Calculated properties

Se (Pmma), -1.5% biaxial strain in the (001) plane
functional: r²SCAN+D3(BJ)
remark: doubtful
strain energy: 5.534 meV per atom

Sr₂FeTaO₆ (P4/mmm), +4.5% shear strain between [100] and [001]
functional: PBEsol
electronic density of states near the Fermi level (within about 0.2 eV): 0.267 states/eV per atom
DOS spin polarization near EF: -42.78 %
maximum local spin moment: 3.035 Bohr magnetons
strain energy: 6.521 meV per atom
stress in shear: 3.777 GPa

InSb-I
functional: r2SCAN
remark: doubtful: the gap is so narrow that the bands may be crossed or inverted
calculated direct gap Eg,dir: 0.017 eV
expt.: band gap 0.17 eV (ZnS type, 298 K)

GaAlBN3 (Cm), at 4 GPa
functional: r²SCAN+D3(BJ)
largest N–ligand distance in the first coordination shell: 1.837 angstrom
volumetric change: -1.942 %

AuGaSeTe (I2₁2₁2₁)
functional: LDA
enthalpy of formation: -0.23 eV atom⁻¹

HfSnGe₂O₈ (Cmm2), -1.2% biaxial strain in the (010) plane
functional: LDA
calculated direct gap Eg,dir: 1.810 eV

In₂GaAlN₄ (P3m1), -1% biaxial strain in the (0001) plane
functional: PBEsol
effective mass of electrons: 0.09 mₑ

LiPbGe (P6₃/mmc)
functional: AM05
enthalpy of formation: -0.03 eV atom⁻¹

Ti₂Pt₂SiGe (P-4m2), -3.6% uniaxial strain along [100], other dimensions held
functional: PET-OMAD-S (machine-learned potential)
frequency of the lowest Γ-point optical mode (negative values denote imaginary frequencies): 107.5 1/cm

2H-CuAlO₂ (P6₃/mmc), -3.6% biaxial strain in the (0001) plane, other dimensions held
functional: PBE
nearest-neighbor distance averaged over all atoms: 1.869 angstrom
distance from aluminum to the closest atom in its first coordination shell: 1.882 angstrom
largest Al–ligand distance in the first coordination shell: 1.882 angstrom

Mg2Sn2S3Se (Cm)
functional: SevenNet-l3i5 (machine-learned potential)
remark: without LO-TO splitting
highest optical phonon frequency at Γ: 300 1/cm

SbAlSe₂Te (R3m)
functional: PBE+D3(BJ)
ρ: 5.691 g cm⁻³
nearest-neighbor distance averaged over all atoms: 2.732 angstrom
lattice parameter along the a axis: 3.948 angstrom
lattice constant c: 28.16 angstrom
mean bond length between the Al site and its 6 nearest neighbours: 2.718 angstrom

MgGeN₂ (P3m1), -0.5% biaxial strain in the (0001) plane
functional: HSE03
calculated band gap: 1.06 eV
expt.: MgGeN2 (Pna21): band gap 4.28 eV (film, optical transmittance)

Li₂BiAsF₁₂ (P-1), +0.8% biaxial strain in the (001) plane
functional: B3LYP
calculated direct gap Eg,dir: 5.005 eV

WSeTe (P6₃mc), +1% uniaxial strain along [11-20]
functional: HSE06@PBE
calculated band gap: 1.03 eV

Sc₂Ge₂S₅ (P-3m1)
functional: LDA
effective mass of electrons: 0.36 mₑ

Pt₂Cd₃Sn (R3m)
functional: PBE
enthalpy of formation: -0.32 eV atom⁻¹

VPtNi (Imm2), +1% uniaxial strain along [100]
functional: PBEsol
electronic density of states near the Fermi level (within about 0.2 eV): 0.810 states/eV per atom
mean magnitude of the group velocity on the Fermi surface: 3.480 10⁵ m/s
strain energy: 1.254 meV per atom
uniaxial stress σ (positive in tension): 2.840 GPa

NbSe₂, sheet, +0.75% biaxial strain in its plane
functional: r2SCAN
frequency of the lowest Γ-point optical mode (negative values denote imaginary frequencies): 127.4 1/cm

Ta₃C₂ (R3m)
functional: PET-OMAD-S (machine-learned potential)
volume: 12.6 Å^3/atom

Au2AgSn3 (P-3m1)
functional: MACE-MPA-0 (machine-learned potential)
Hill shear modulus: 13.51 GPa
E_VRH: 37.78 GPa
elastic modulus C11: 76.81 GPa
elastic modulus C12: 61.71 GPa
elastic modulus C13: 44.02 GPa
elastic modulus C33: 102.0 GPa

CuInO₂ (P3m1)
functional: PBEsol
ρ: 6.479 g cm⁻³
nearest-neighbor distance averaged over all atoms: 2.052 angstrom
lattice parameter along the a axis: 3.419 angstrom
lattice constant c: 5.325 angstrom
mean bond length between the In site and its 4 nearest neighbours: 2.113 angstrom

ZnAl₂P₂I₂ (C2), -2% biaxial strain in the (001) plane
functional: HSE06@PBE
calculated direct gap Eg,dir: 2.473 eV

LiZnB₂ (P-6m2), at 2 GPa
functional: PBEsol
electronic density of states near the Fermi level (within about 0.2 eV): 0.151 states/eV per atom
mean magnitude of the group velocity on the Fermi surface: 10.46 10⁵ m/s

SrZrO₃ (Pm-3m), at 20 GPa
functional: r2SCAN
effective mass of electrons: 0.47 mₑ

InGaSb₂ (Pmmn), at 2 GPa
functional: PBEsol
electronic density of states near the Fermi level (within about 0.2 eV): 0.454 states/eV per atom

PrNiGe (Pnma)
functional: PBE
volume: 19.5 Å^3/atom

Ba₂Mn₂Sb₃Bi (Immm), +1.5% biaxial strain in the (001) plane
functional: PET-OMat-S (machine-learned potential)
strain energy: 2.587 meV per atom
average of the two in-plane principal stresses (tension taken as positive): 0.874 GPa

W₄Se₃Te₅ (Pm), +1% biaxial strain in the (001) plane
functional: r²SCAN+D3(BJ)
electronic density of states near the Fermi level (within about 0.4 eV): 0.225 states/eV per atom
strain energy: 2.909 meV per atom
average of the two in-plane principal stresses (tension taken as positive): 1.907 GPa

Ca2Ge (Fm-3m), +1.5% biaxial strain in the (001) plane
functional: PBE
remark: doubtful
relative permittivity εr (electronic contribution, averaged over directions): 12.41

Cs₂ZrF₄Br₂ (P4/mmm)
functional: PBE
volume: 28.0 Å^3/atom

barium monoferrite (BaFe2S4) (I4/m), +1.6% biaxial strain in the (001) plane
functional: AM05
net spin moment: 0.00 μB per atom